Simulation summary

| Formula | Space group | Theory | Volume [Å³/atom] | experimental value |
|---|---|---|---|---|
| chromic chloride | C2/m | r2SCAN+U+rVV10 | 22.3 | CrCl3 (P3212): volume 22.60 Å³/atom (diffraction) |
| Zn₂Mo₃O₈ | P6₃mc | revPBE+D3 | 11.1 | volume 10.94 Å³/atom (diffraction) |
| potassium hexafluoroyttrate | P2₁/c | optB86b-vdW | 18.5 | - |
| KIn(TeO3)2 | Pnma | AM05 | 16.8 | volume 16.01 Å³/atom (298 K, diffraction) |
| cobaltosic oxide | Fd3̄m | rev-vdW-DF2 | 9.3 | volume 9.37 Å³/atom (diffraction) |
| hexagonal Mn₃Ge | - | r2SCAN | 13.7 | - |
| mercury thioindate | Fd3̄m | PBEsol | 23.0 | volume 22.57 Å³/atom (diffraction) |
| rock-salt lanthanum monotelluride | - | PBE0 | 33.6 | volume 32.91 Å³/atom (diffraction) |